First-principles data

formula	space group	case	method	result	expt.
palladium iodate	Pbca, #61	-	r2SCAN+rVV10	K0 37 GPa	-
K2HgSnTe4	I-42m	(110) surface	r²SCAN	E_surf 0.20 J/m2	-
Sr2Ni9Ga	Cmmm	(111) surface	r²SCAN	E_surf 1.52 J/m2	-
sodium dimolybdate	P-1, #2	-	r²SCAN	atomic volume 13.1 Å³ per atom	-
MgIn2N2	R-3m, #166	-	a search for surface states (r2SCAN)	calculated in-gap extent of unoccupied surface states below the bulk CBM 0.05 eV; calculated intrusion of filled surface bands into the bulk gap 0.00 eV; calculated energy range of the band gap covered by surface states 0.05 eV	-
CdIn2GeSb4	I-42m, #121	-	HSE06+D3	net magnetic moment μ 0.00 μB/atom	-
HfTi5N6	C2/m, #12	-	r²SCAN	net magnetic moment μ 0.00 μB/atom	-
Ba3Sc2O7	I4/mmm, #139	-	r²SCAN	formation energy -3.02 eV atom⁻¹	-
α-hafnium oxide phosphate	-	-	HSE06	calculated band gap Eg 6.81 eV	-
Mn3WO6	R3, #146	-	r²SCAN	atomic volume 11.3 Å³ per atom	Mn3WO6 (R-3): volume = 11.96 Å³/atom (diffraction)
bismuth oxysulfide	Pnnm, #58	lithium at an interstitial site	the study of a defect (r2SCAN, against HSE06's band edges)	defect formation energy for a midgap Fermi level, minimized over the allowed atomic chemical potentials 0.78 eV; energy to form the interstitial from its elemental reservoir at a mid-gap Fermi level -1.52 eV	-
SrPd3Bi2	C2/m	(100) surface	r²SCAN	workfunction 3.96 eV	-
Li2CaAu3	P63/mmc, #194	(10-14) surface	r²SCAN	E_surf 0.75 J/m2	-
Y2HgTl	Fm-3m, #225	(111) surface	r²SCAN	workfunction 3.48 eV	-
Sr3GaN3	P63/m, #176	gap: HSE06, wavelength: 589, thickness: 500	r²SCAN	calculated Kane energy at the minimum direct band gap 0.00 eV	-
Ti2Zn2In	P4/m	-	r2SCAN+rVV10	atomic volume 16.4 Å³ per atom	-